Simulation summary

Q: What does r²SCAN give for Ta₂ZrHfSi₄ (space group Pmm2)?
A: The cell volume per atom is 16.9 Å^3/atom.

Q: What does PBE+U give for Sr6FeNi3O12 (space group R32)?
A: The cell volume per atom is 13.3 Å^3/atom.

Task: estimate the PBEsol result for Pb₂Ti₂Ca (space group P4/nmm).
Answer: cell volume per atom 25.2 Å^3/atom

Task: estimate the PBE result for WMoRu6 (space group P-6m2) (-2.25% uniaxial strain along [1-100]).
Answer: cell volume per atom 14.1 Å^3/atom

Q: What does PBEsol give for SnGeS₄ (space group I-4) (+0.8% uniaxial strain along [100])?
A: The cell volume per atom is 25.6 Å^3/atom.

Q: What does PBEsol give for zinc blende cadmium sulfide (space group F-43m) (at 4 GPa)?
A: The cell volume per atom is 23.4 Å^3/atom.
As measured, CdS (F-43m) at ambient pressure has a volume of 24.81 Å³/atom (diffraction).

Q: What does PBE give for PdMn (space group R-3m) (remark: not the ground state)?
A: The cell volume per atom is 15.2 Å^3/atom.
In experiments on PdMn (P4/mmm), the volume is 14.84 Å³/atom (diffraction).

Q: What does revTPSS give for HfZrSi2O8 (space group I-4)?
A: The cell volume per atom is 9.8 Å^3/atom.

Q: What does PBEsol give for MnFe2Ni3 (space group P2/m)?
A: The cell volume per atom is 10.8 Å^3/atom.

Task: estimate the MACE-MPA-0 (machine-learned potential) result for AlGaO₃ (space group R32) (-3.6% biaxial strain in the (11-20) plane).
Answer: cell volume per atom 8.9 Å^3/atom

Q: What does PBE give for rock salt tin selenide?
A: The cell volume per atom is 27.7 Å^3/atom.
Experiment gives SnSe (Fm-3m) a volume of 27.27 Å³/atom (diffraction).

Q: What does PET-OMAD-S+D3(BJ) (machine-learned potential) give for CsO₃Cl (space group Pmn2₁) (+3% biaxial strain in the (100) plane)?
A: The cell volume per atom is 18.9 Å^3/atom.
In experiments on unstrained CsO3Cl (R3m), the volume is 19.67 Å³/atom (298 K, diffraction).